Simulation summary

According to CHGNet 0.3.0 (machine-learned potential), rhombohedral CsSmS₂ (112̄0) [R3̄m] (thickness t = 4.2 Å) has a surface energy σ of 0.3 J/m^2.
At the HSE06@PBE level, the (001) surface of Pb4SSe2Te [C2/m] (7.1 Å film) (remark: doubtful: the cell's symmetry or starting geometry may have kept it from a lower structure) shows an electron affinity χ of 4.7 eV.
At the WC level, Y2Pd6P3 [P31m] shows a density of states within about 0.4 eV of the Fermi energy of 0.432 states/eV per atom.
At the r2SCAN meta-GGA level, hexagonal rubidium nickel tribromide (101̄0) [P6₃/mmc] (thickness t = 18.8 Å) (remark: not the ground state) shows a surface energy σ of 0.1 J/m^2.
At the optB88-vdW level, orthorhombic CsRbAu₂O₂ [Immm] shows a bulk modulus K of 35 GPa.
At the r2SCAN meta-GGA level, monoclinic La₂CrO₆ (001) [C2/c] (thickness t = 4.0 Å) shows an E_vac − E_VBM of 5.6 eV.
At the HSE06 hybrid DFT level, Cd substituting for Mg in MgO2 [Pa-3] (1 in 16) shows a theoretical largest E_g near the Fermi energy of 5.866 eV and a theoretical HOMO-LUMO gap of 5.866 eV. Experiment gives MgO2 (Pa-3) an optical gap of 4.41 eV (nanostructure, UV-Vis absorption).
At the PBEsol+DMFT level, gamma-MnO2 [C2/m] (remark: not the ground state) shows a largest lasting magnetic moment of any d shell in the paramagnetic regime of 2.906 Bohr magnetons and a largest equal-time local magnetic moment of any d shell of 3.115 Bohr magnetons.
According to HSE06 hybrid DFT, monoclinic ScSeS (001) [C2/m] (thickness t = 10.1 Å) has a surface energy σ of 0.3 J/m^2.
According to HSE06 hybrid DFT, the (110) surface of Ba2AuP [Fm-3m] (13.8 Å film) has a mean distance to the closest neighbouring atom of 3.330 Å, a film thickness (nucleus to nucleus) of 11.36 Å and a min. internuclear distance of 3.247 Å.
At the rMGGAC level, rhombohedral LiMgH₃ [R3̄] (remark: doubtful) shows a hole effective mass (harmonic mean over directions) of 1.167 m_0.
At the r2SCAN meta-GGA level, the (110) surface of Zr2RuPd [P4/mmm] (4.6 Å film) shows a theoretical E_g of 0.0 eV.
At the DFT-LDA level, NbFeP [Pnma] shows a density of states within about 0.4 eV of the Fermi energy of 0.504 states/eV per atom.
According to DFT (PBEsol), Ni substituting for Pt in SrPt2Cd4 [P42/mnm] (1 in 8) has a substitution energy of 1.2 eV.
At the r2SCAN meta-GGA level, hexagonal ordered Ba₀.₅Sr₀.₅O (112̄0) [P6̄m2] (thickness t = 3.6 Å) shows an E_vac − E_VBM of 2.0 eV.
According to DFT (PBEsol), Na2AgCl3 [I4/mmm] has a formation energy of -1.4 eV atom⁻¹.